Simulation summary

Crystal, Symmetry, System, Functional, Remark, Result, observed
trigonal silver fulminate (AgNCO), -, "Li substituting for Ag, sublattice concentration 1/6", DFT-HSE06, -, calculated widest band gap in the vicinity of the Fermi level 4.303 eV; calculated HOMO-LUMO gap 4.303 eV, -
orthorhombic ordered In0.5Ga0.5As, Pmc21, "neutral As on the Ga site, 32 atoms/cell", HLE16, -, calculated widest band gap in the vicinity of the Fermi level 0.223 eV; calculated HOMO-LUMO gap 0.223 eV, "undoped In0.5Ga0.5As (alloy, F-43m): band gap 0.81 eV"
Zn8BS9, R3m, far pair, DFT-HSE06, -, calculated widest band gap in the vicinity of the Fermi level 3.188 eV; calculated HOMO-LUMO gap 0.000 eV, -
orthorhombic Hf2TiN2O3, Amm2, "neutral vacant Hf site (site 2 of 3), 48 atoms/cell", DFT-HSE06, "doubtful: the moment doesn't fit the electron count, so bands are partly filled on this k-mesh", calculated widest band gap in the vicinity of the Fermi level 1.196 eV; calculated HOMO-LUMO gap 0.000 eV; M_tot per cell 1.502 Bohr magnetons; maximum local spin moment 0.466 Bohr magnetons, -
Ti2Cl3Br3, P-62m, -, r2SCAN50, doubtful, calculated widest band gap in the vicinity of the Fermi level 3.735 eV, -
GeAs2, -, "neutral vacant Ge site (site 2 of 2) in a sheet, 48 atoms/cell", HISS, -, calculated widest band gap in the vicinity of the Fermi level 1.123 eV, -
monoclinic KAgCl3, C2/c, "Rb substituting for K, sublattice concentration 1/6", DFT-PBEsol, -, calculated widest band gap in the vicinity of the Fermi level 2.560 eV; calculated HOMO-LUMO gap 0.000 eV, -
Sr3P2, P-3m1, "neutral H interstitial, 30-atom cell", DFT-HSE06, -, calculated widest band gap in the vicinity of the Fermi level 1.247 eV; calculated HOMO-LUMO gap 0.000 eV, -
ordered Zr0.75Ti0.25S2, -, "neutral vacant S site (next to 3 Zr) in a sheet, 36 atoms/cell", DFT-PBEsol, "doubtful: the moment doesn't fit the electron count, so bands are partly filled on this k-mesh", calculated widest band gap in the vicinity of the Fermi level 0.873 eV; calculated HOMO-LUMO gap 0.000 eV, -
β-TeO3, -, "Ir substituting for Te, sublattice concentration 1/8", DFT-HSE06, -, calculated widest band gap in the vicinity of the Fermi level 1.799 eV; calculated HOMO-LUMO gap 1.799 eV; M_tot per cell 3 Bohr magnetons; maximum local spin moment 1.516 Bohr magnetons, undoped TeO3 (R-3c): band gap 3.1 eV (reanalysis of a published diffuse reflectance spectrum)
orthorhombic Ba2WO5, Pnma, -, r2SCANh, -, calculated widest band gap in the vicinity of the Fermi level 4.092 eV; calculated HOMO-LUMO gap 4.092 eV, "band gap 3.9 eV (powder, UV-vis diffuse reflectance)"
rhombohedral Al7NAs6, R3, "Hg substituting for Al (site 1 of 3), sublattice concentration 1/21", DFT (LDA), -, calculated widest band gap in the vicinity of the Fermi level 1.125 eV; calculated HOMO-LUMO gap 0.000 eV, -
monoclinic Zn2V3O8, C2/m, -, HSEsol, -, calculated widest band gap in the vicinity of the Fermi level 1.714 eV; calculated HOMO-LUMO gap 1.714 eV; maximum local spin moment 0.856 Bohr magnetons, -
triclinic HgAl2SeTe3, P1, "neutral vacant Te site (site 1 of 3), 35 atoms/cell", RS-DDH, -, calculated widest band gap in the vicinity of the Fermi level 2.017 eV; calculated HOMO-LUMO gap 2.017 eV, -
ZrTi2Sn2Se10, -, two-dimensional structure, DFT-r2SCAN, -, calculated widest band gap in the vicinity of the Fermi level 0.482 eV; calculated HOMO-LUMO gap 0.482 eV, -
orthorhombic ordered Sc0.625In0.25Al0.125N, C222, "neutral Al on the In site, 48 atoms/cell", DFT (LDA), -, calculated widest band gap in the vicinity of the Fermi level 0.935 eV; calculated HOMO-LUMO gap 0.935 eV, -
triclinic Fe3Al2Si3, P-1, -, HISS, -, calculated widest band gap in the vicinity of the Fermi level 1.195 eV; calculated HOMO-LUMO gap 1.195 eV, "band gap 0.18 eV (polycrystal, Arrhenius plot of resistivity)"
monoclinic Cd2ZnSeTe2, Cm, "As substituting for Se, sublattice concentration 1/6", SCAN+rVV10, -, calculated widest band gap in the vicinity of the Fermi level 0.932 eV; calculated HOMO-LUMO gap 0.000 eV, -
tetragonal Mg2AgInTe4, I-42m, "Si substituting for In, sublattice concentration 1/4", DFT-HSE06, -, calculated widest band gap in the vicinity of the Fermi level 1.352 eV; calculated HOMO-LUMO gap 0.000 eV, -
orthorhombic Pb4F7I, Cmcm, "neutral vacant Pb site (4-fold site), 24 atoms/cell", SCAN+rVV10, "doubtful: the moment doesn't fit the electron count, so bands are partly filled on this k-mesh", calculated widest band gap in the vicinity of the Fermi level 3.670 eV; calculated HOMO-LUMO gap 0.000 eV, -
orthorhombic NaGaCl4, P212121, -, N12-SX, -, calculated widest band gap in the vicinity of the Fermi level 6.007 eV; calculated HOMO-LUMO gap 6.007 eV, -
trigonal Ca2H3Br, P-3m1, "neutral vacant Br site, 54 atoms/cell", MS2, -, calculated widest band gap in the vicinity of the Fermi level 0.921 eV; calculated HOMO-LUMO gap 0.921 eV, -
InVO4-V, -, "Te substituting for In, sublattice concentration 1/4", r2SCAN+rVV10, -, calculated widest band gap in the vicinity of the Fermi level 1.114 eV; calculated HOMO-LUMO gap 0.402 eV, -
cubic BaSnO3, Pm-3m, "Hf substituting for Sn, sublattice concentration 1/8", DFT (LDA), -, calculated widest band gap in the vicinity of the Fermi level 1.255 eV; calculated HOMO-LUMO gap 1.255 eV, "undoped BaSnO3 (perovskite, Pm-3m): band gap 3.1 eV"
CsCaSbCl6, P312, -, SCAN, -, calculated widest band gap in the vicinity of the Fermi level 3.845 eV; calculated HOMO-LUMO gap 3.845 eV, -
monoclinic Pb4SnS5, C2/m, "neutral S interstitial, 30 atoms/cell", r2SCAN+rVV10, -, calculated widest band gap in the vicinity of the Fermi level 0.769 eV; calculated HOMO-LUMO gap 0.769 eV, "undoped Pb0.8Sn0.2S (alloy, Pnma): band gap 1.22 eV (295 K, diffuse reflectance)"
monoclinic ordered AgGaS0.5Te1.5, C2, "Sb substituting for Te (site 1 of 2), sublattice concentration 1/12", HISS, doubtful, calculated widest band gap in the vicinity of the Fermi level 0.794 eV, -
SnO2, Pnma, "neutral H interstitial, 48-atom cell", DFT-r2SCAN, -, calculated widest band gap in the vicinity of the Fermi level 1.988 eV; calculated HOMO-LUMO gap 0.000 eV, undoped SnO2 (tetragonal): band gap 3.6 eV (bulk value)
Hf3ZrS5Se3, P3m1, "neutral S-on-Se antisite (site 2 of 3), 36-atom cell", HSE06+D3(BJ), -, calculated widest band gap in the vicinity of the Fermi level 0.803 eV; calculated HOMO-LUMO gap 0.803 eV, -
orthorhombic Rb2PdO2, Immm, -, DFT-HSE06, -, calculated widest band gap in the vicinity of the Fermi level 3.059 eV; calculated HOMO-LUMO gap 3.059 eV, -
triclinic Ge3SSeTe, P1, -, DFT-HSE06, -, calculated widest band gap in the vicinity of the Fermi level 0.569 eV; calculated HOMO-LUMO gap 0.569 eV, -
rhombohedral Ca2BiTaO6, R-3, "neutral vacant O site, 30 atoms/cell", DFT-PBEsol, "doubtful: the cells may differ in a second way, such as a distortion that only some of them made, so their differences needn't come from the stated change", calculated widest band gap in the vicinity of the Fermi level 1.467 eV; calculated HOMO-LUMO gap 1.090 eV, -